Simulation summary

Co<sub>2</sub>CTe (Pmn2<sub>1</sub>, #31)
functional: PET-OMat-S (machine-learned potential)
volume: 13.5 Å³/atom

Al2PAs (R3m), +1.5% uniaxial strain along [11-20], other dimensions held
functional: SevenNet-l3i5+D3(BJ) (machine-learned potential)
lowest optical phonon frequency at Γ (imaginary shown as negative): 87.67 cm^-1

CdPbSSe (R3m, #160)
functional: PBE
lowest optical phonon frequency at Γ (imaginary shown as negative): 59.43 cm^-1

CuAgS<sub>2</sub> (P2<sub>1</sub>/c, #14), -2.4% biaxial strain in the (001) plane
functional: PBE
cell parameter a: 5.444 Å
b-axis length: 4.650 Å
length of lattice vector c: 6.247 Å
crystal density: 5.035 g/cm3
mean nearest-neighbour distance: 2.320 Å
minimum distance from Ag to its nearest neighbors: 2.446 Å

Cu<sub>2</sub>TaZr (P4mm, #99), +3% biaxial strain in the (001) plane
functional: PBEsol
DOS within ~0.4 eV of E<sub>F</sub>: 0.963 states/eV per atom
strain energy: 5.581 meV/atom
⟨σ<sub>∥</sub>⟩ (tension positive): 2.043 GPa

rocksalt CaO
functional: PBE
low-frequency dielectric constant: 16.3
measured: static permittivity = 11.8 (NaCl type)

SnGeSTe (R3m, #160), +1.12% shear strain between [1-100] and [0001]
functional: rev-vdW-DF2
m<sub>e</sub>*: 0.22 mₑ

MoPtS<sub>2</sub>Te<sub>2</sub> (P-6m2, #187)
functional: PBE
DOS within ~0.2 eV of E<sub>F</sub>: 0.560 states/eV per atom

NiCo<sub>2</sub>Ge (Fm-3m, #225)
functional: SevenNet-l3i5 (machine-learned potential)
volume: 11.6 Å³/atom

Ruddlesden–Popper Nb<sub>2</sub>SrLi<sub>2</sub>O<sub>7</sub> (I4/mmm, #139), +1% biaxial strain in the (001) plane
functional: PBE
volume: 12.3 Å³/atom
measured: unstrained Nb2SrLi2O7 (I4/mmm): volume = 11.76 Å³/atom (diffraction)

TiCrRu2N4 (P3m1), at 2.5 GPa
functional: PET-OMat-S (machine-learned potential)
volume: 9.8 Å³/atom

Mg<sub>3</sub>H<sub>4</sub>O<sub>5</sub> (P-3m1, #164), -2% uniaxial strain along [1-100]
functional: rev-vdW-DF2
m<sub>e</sub>*: 0.44 mₑ

Ge<sub>5</sub>Si (P-62m, #189)
functional: MACE-MPA-0 (machine-learned potential)
lowest optical phonon frequency at Γ (imaginary shown as negative): 77.08 cm^-1

HgMgS<sub>2</sub> (R3m, #160)
functional: LDA
volume: 23.2 Å³/atom

GeSb<sub>2</sub>Se<sub>2</sub>Te<sub>2</sub> (R-3m, #166), at 4 GPa
functional: PBEsol
DOS within ~0.2 eV of E<sub>F</sub>: 0.436 states/eV per atom

AlSc<sub>3</sub>O<sub>6</sub> (Cm, #8)
functional: PBE
m<sub>e</sub>*: 1.61 mₑ

B4 ZnO
functional: PBEsol
crystal density: 5.697 g/cm3
mean nearest-neighbour distance: 1.973 Å
cell parameter a: 3.238 Å
length of lattice vector c: 5.226 Å
average distance from the O site to its 4 nearest neighbors: 1.975 Å
measured: density = 5.6 g/cm³ (zincite, synthetic), a = 3.25, c = 5.19 Å (zincite)

β-AlGaO<sub>3</sub> (C2/m, #12), -1.2% biaxial strain in the (010) plane
functional: PET-MAD-S 1.6 (machine-learned potential)
volume: 9.7 Å³/atom

W2Mo (Fmmm), -1.5% uniaxial strain along [100]
functional: PBEsol
DOS within ~0.2 eV of E<sub>F</sub>: 0.529 states/eV per atom

K3VBi2O9 (P4/mmm)
functional: PBEsol
crystal density: 5.917 g/cm3
mean nearest-neighbour distance: 2.153 Å
cell parameter a: 4.097 Å
length of lattice vector c: 12.21 Å
average distance from the V site to its 6 nearest neighbors: 1.960 Å

CdNa<sub>6</sub>I<sub>8</sub> (Fm-3m, #225)
functional: HSE06
calculated minimum direct energy gap: 3.654 eV

MoSeTe, free-standing 2D crystal
functional: r2SCAN
electron affinity (EA): 3.92 eV

3R-MoSSe (R3m, #160), -3% biaxial strain in the (0001) plane, other dimensions held
functional: optB88-vdW
calculated minimum direct energy gap: 1.897 eV

NiPdGe<sub>2</sub> (P2<sub>1</sub>/c, #14)
functional: PBE
minimum distance from Ni to its nearest neighbors: 2.399 Å
d<sub>max</sub> from Ni to its first coordination shell: 2.946 Å